First-principles data

| crystal | symmetry | case | functional | remark | result | measured |
|---|---|---|---|---|---|---|
| SnCl3 | C2/m | at 8 GPa | HSE06+D3 | doubtful: the cells may differ in a second way, such as a distortion that only some of them made, so their differences needn't come from the stated change | calculated minimum direct band gap 3.053 eV | - |
| ordered MgSe0.5Te0.5 | I-42d | -1.5% biaxial strain in the (100) plane | evGW0@PBEsol | - | calculated minimum direct band gap 3.640 eV | - |
| Cu2HgBrCl2I | P1 | +1.6% biaxial strain in the (001) plane | DFT-PBEsol | - | calculated minimum direct band gap 0.264 eV | - |
| In2Al3As3P2 | Imm2 | at 6 GPa | TASK | - | calculated minimum direct band gap 2.087 eV | - |
| InAl4As4Sb | R3m | - | rev-vdW-DF2 | - | calculated minimum direct band gap 0.514 eV | - |
| KSr2O6I | R-3 | +1.5% biaxial strain in the (11-20) plane, other dimensions held | DD-RSH-CAM | - | calculated minimum direct band gap 7.323 eV | - |
| GaAlO3 | R3c | - | DFT-PBEsol | - | calculated minimum direct band gap 3.991 eV | GaAlO3 (alloy, R-3c): band gap = 6.45 eV (film, XPS energy-loss onset) |
| Nowotny–Juza LiZnP | - | - | DFT-HSE06 | - | calculated minimum direct band gap 2.611 eV | - |
| ZrRuI6 | P31m | - | DD-r2SCANH | - | calculated minimum direct band gap 2.746 eV | - |
| In2BiSbO8 | Immm | - | HISS+SOC | - | calculated minimum direct band gap 2.821 eV; m_h* (harmonic average over directions) 1.483 m₀ | - |
| Na3Hg2In3Te8 | P-4 | at 1.5 GPa | GW (G0W0@HSE06) | - | calculated minimum direct band gap 1.671 eV | - |
| Rb3OI | Pm-3m | - | DFT (LDA) | - | calculated minimum direct band gap 0.306 eV | - |
| Cs3Ag3As2 | R-3m | on the lattice of Cs3Ag3P2 | DD-RSH-CAM | - | calculated minimum direct band gap 2.381 eV | - |
| SrNiF6 | R-3m | at 12 GPa | DFT-HSE06 | - | calculated minimum direct band gap 4.058 eV | - |
| CaLaAsTe | R3m | - | DFT-HSE06 | - | calculated minimum direct band gap 1.996 eV | - |
| K2HfCl2I4 | C2/m | - | RS-DDH | - | calculated minimum direct band gap 4.042 eV | - |
| MgCd2Zn4O7 | Cm | +1% biaxial strain in the (001) plane | PBE0 | - | calculated minimum direct band gap 3.165 eV; strain energy 1.540 meV per atom; average in-plane stress (tensile positive) 2.273 GPa | - |
| K3TaS2Se2 | Fmm2 | - | r2SCAN+D3(BJ) | - | calculated minimum direct band gap 2.618 eV | - |
| Sn3HfO8 | Cmmm | - | DFT-HSE06 | - | calculated minimum direct band gap 3.730 eV | - |
| MgCd2Hg2Te5 | Imm2 | - | r2SCAN50 | - | calculated minimum direct band gap 3.312 eV | - |
| BiInS3 | P21/m | +1.6% biaxial strain in the (010) plane | optB88-vdW | - | calculated minimum direct band gap 1.645 eV | BiInS3 (Pnma): band gap = 1.3 eV (film, 500 nm, optical absorption) |
| Zn2HfO4 | C2/m | +0.5% biaxial strain in the (010) plane | DD-RSH-CAM+SOC | - | calculated minimum direct band gap 6.118 eV | - |
| Cu2MgSiO4 | C2/m | - | Hartree-Fock | - | calculated minimum direct band gap 11.95 eV | - |
| rocksalt CaO | Fm-3m | - | DD-RSH-CAM | - | calculated minimum direct band gap 7.412 eV | smallest direct gap = 6.88 eV (NaCl type, single crystal, 2 K, direct gap at X point) |